In3As2Sb (P3m1), neutral In-on-Sb antisite, 24-atom cell, from the pure elements by DFT (r2SCAN) (remark: doubtful: it includes the strain energy of another functional's geometry) -> energy of formation 1.2 eV
hexagonal Ni₂Al₅ (P6₃/mmc), neutral Al vacancy (V_Al) (next to 8 Al and 3 Ni), 28-atom cell, Al-rich growth conditions by PET-OMat-S (machine-learned potential) -> energy of formation 0.7 eV
orthorhombic BaSiN₂ (Cmce), (001) surface plane, 3.8 Å slab by HSE06@PBE -> EA 1.3 eV
TaMoS₄, ultrathin sheet by DFT (PBE) -> density of electronic states g(E) within roughly 0.4 eV on either side of the Fermi level 0.430 states/eV per atom
zinc blende gallium nitride, (110) surface plane, 7.9 Å slab by PBEsol+D3 (remark: doubtful: it includes the strain energy of another functional's geometry) -> surface formation energy 2.3 J m⁻²
tetragonal La₂ScTiO₆ (I4/m) by DFT (PBE) -> density of electronic states g(E) within roughly 0.4 eV on either side of the Fermi level 0.349 states/eV per atom, spin polarization P close to the Fermi level 61.65 %, maximum local spin moment 0.455 μB
calcium disilicide, film, in (11-20) orientation,, thickness ~8 Å, Y replacing the outermost Ca atoms by DFT (PBE) -> WF 4.3 eV
InGaS2 (R3m), Si substituting for Ga, 1 in 7 by PBE+D3 -> calculated largest spacing between adjacent energy levels near the Fermi level 0.879 eV, calculated occupied-unoccupied gap 0.000 eV
rhombohedral antimony trisulfide (R-3m), ultrathin sheet, 2-layer by DFT (LDA) -> calculated Eg (direct) 0.426 eV [experiment: bulk Sb2S3 (Pnma): smallest direct gap 1.72 eV (single crystal, optical absorption)]
MgSn5O6 (Cm), sheet, 1 layer by r²SCAN+rVV10 (remark: doubtful) -> EA 2.7 eV
AuTl2 (I4/mcm), (101) surface, 9.1 Å film by DFT (PBE) (remark: doubtful) -> density of electronic states g(E) within roughly 0.2 eV on either side of the Fermi level 0.453 states/eV per atom
CaHF (F-43m), (110) surface, 9.7 Å film by HSE06@PBE -> calculated electronic band gap 4.9 eV
monoclinic BiSbSTe₂ (Pm) by PET-OMat-S (machine-learned potential) -> bulk modulus K 13 GPa
hexagonal Sc₂Al (P6₃/mmc), (11-20) surface plane, 4.9 Å slab by DFT (PBE) -> density of electronic states g(E) within roughly 0.2 eV on either side of the Fermi level 1.918 states/eV per atom
HfO2 (P42/nmc), In substituting for Hf, 1 in 8 by hybrid DFT (HSE06) -> calculated largest spacing between adjacent energy levels near the Fermi level 5.168 eV, calculated occupied-unoccupied gap 0.000 eV, net magnetic moment of the simulation cell (spin only) 0.987 μB, maximum local spin moment 0.070 μB [experiment: HfO2 (phase not stated): band gap 6.0 eV (gate oxide)]
stishovite (SiO2) (P42/mnm), (001) surface, 5.4 Å film by HSE06@PBE -> calculated electronic band gap 6.3 eV [experiment: bulk SiO2 (P42/mnm): optical gap 8.75 eV (single crystal, 290 K, optical absorption threshold)]
orthorhombic Ga₂Al₃P₃As₂ (Imm2), neutral Ga-on-Al antisite defect (Ga_Al) (site 2 of 2), 30-atom simulation cell by DFT (PBE) -> average outward relaxation of the first-neighbor shell around the defect 0.007 angstrom, largest displacement of a host atom 0.010 angstrom
monoclinic HfPt₂S₆ (C2/m), ultrathin sheet, 2-layer by DFT (PBE) -> directionally averaged hole effective mass (harmonic mean) 2.657 mₑ
orthorhombic HfTi₇Si₈ (Fmmm) by DFT (r2SCAN) -> density of electronic states g(E) within roughly 0.4 eV on either side of the Fermi level 0.556 states/eV per atom
BeMgO2 (P3m1), (11-20) surface, 9.1 Å film by DFT (r2SCAN) -> EA 1.5 eV
rhombohedral ZrTiN₂ (R-3m), neutral Zr-on-Ti antisite defect (Zr_Ti), 28-atom simulation cell by DFT (PBEsol) -> density of electronic states g(E) within roughly 0.4 eV on either side of the Fermi level 0.383 states/eV per atom
W2SSe3 (P3m1), neutral S-on-W antisite (next to 3 S and 3 Se), 24-atom cell, from the pure elements by rev-vdW-DF2 -> energy of formation 5.5 eV
tetragonal Re₃Ir (I4/mmm), neutral Re vacancy (V_Re) (site 2 of 2), 32-atom cell, Re-rich growth conditions by DFT (r2SCAN) -> energy of formation 3.0 eV
orthorhombic Pt₃CoSi₄ (Cmc2₁) by DFT (PBEsol) -> density of electronic states g(E) within roughly 0.4 eV on either side of the Fermi level 0.249 states/eV per atom